Calculated properties

Formula; Space group; Case; Functional; Volume [Å³/atom]; experiment
D0a MoNi3; -; +2.4% equibiaxial strain in (001); MACE-MPA-0 (machine-learned potential); 12; unstrained MoNi3 (Pmmn): volume = 11.90 Å³/atom (diffraction)
tetragonal MgMnSn; P4/nmm, #129; antiferromagnetic order between adjacent (100) planes; PBEsol; 19; -